{"compound": "orthorhombic gadolinium orthoaluminate", "experiment": "bulk modulus = 203 GPa", "method": "rVV10", "bulk modulus B [GPa]": 185}
{"compound": "alpha-tetraphosphorus trisulfide", "experiment": "a = 10.456, b = 9.548, c = 13.625 Å (diffraction, on the paper's own axes)", "method": "RPBE", "remark": "it relaxed far from the starting structure", "unit-cell parameter a [angstrom]": 13.433, "unit cell dimension b [angstrom]": 12.234, "lattice parameter c [angstrom]": 16.225}
{"compound": "β-silver monoiodide", "experiment": "a = 4.58, c = 7.49 Å (wurtzite, 93 K)", "method": "DFT-LDA", "unit-cell parameter a [angstrom]": 4.490, "lattice parameter c [angstrom]": 7.331}
{"compound": "7M weberite calcium pyrotantalate", "method": "r²SCAN+rVV10", "theoretical direct gap E_g^dir [eV]": 3.97}
{"compound": "B2 ScPt", "space_group": "Pm-3m", "experiment": "a = 3.27 Å (CsCl type)", "method": "vdW-DF2", "unit-cell parameter a [angstrom]": 3.379}
{"compound": "aragonite CaCO3", "space_group": "Pnma", "experiment": "CaCO3 (R-3c): cohesive energy = 2850 kJ/mol (standard enthalpy of atomisation)", "method": "r²SCAN", "cohesive energy E_coh [eV per atom]": 6.08}
{"compound": "pretulite (scandium(III) phosphate)", "method": "r²SCAN", "theoretical direct gap E_g^dir [eV]": 5.42}
{"compound": "LaPt", "space_group": "Cmcm, No. 63", "experiment": "formation enthalpy = -199 kJ/mol (298 K, high temperature calorimetry)", "method": "MACE-MPA-0 (a learned potential that was trained on PBE), at its own relaxed structure and not DFT's", "heat of formation [eV per atom]": -1.2}
{"compound": "ZnTe", "space_group": "F-43m", "system": "on the r2SCAN+rVV10 structure", "experiment": "band gap = 2.26 eV (298 K)", "method": "G0W0 and the Wannier-Mott model, for the lowest exciton, which may be dark or indirect", "remark": "with the binding by the Wannier–Mott model", "theoretical optical band gap energy [eV]": 2.62}
{"compound": "shandite-type Co₃S₂Sn₂", "experiment": "ordered moment = 0.3 μB (rhombohedral shandite, for Co, earlier transport measurements as cited)", "method": "B3LYP", "Co spin moment [μB]": 1.27}
{"compound": "akimotoite (MgSiO3)", "space_group": "R-3", "experiment": "formation enthalpy = -1490 kJ/mol (ilmenite, 298 K)", "method": "SCAN", "heat of formation [eV per atom]": -3.0}
{"compound": "Cl₃HgTl", "space_group": "Pnma, No. 62", "method": "r²SCAN+rVV10", "heat of formation [eV per atom]": -1.0}